First-principles data

Task: estimate the PBEsol result for delafossite AgAlO2 in R-3m (+1.5% uniaxial strain along [11-20], other dimensions held).
Answer: onset of the high-absorption region (α ≥ 10/μm) 2.888 eV, reflectivity at 589 nm 21.51 %, 589 nm refractive index 2.730, k (589 nm) 0.000, 193 nm refractive index 0.937 and k (193 nm) 0.810

Q: What does rigid-ion Morse (force field) give for BaCoO2 in No. 67 ((010)-plane biaxial strain: -0.75%)?
A: The mean atomic volume is 15.0 A^3/atom.
When unstrained BaCoO2 (P3121) is measured, the volume is 16.62 Å³/atom (diffraction).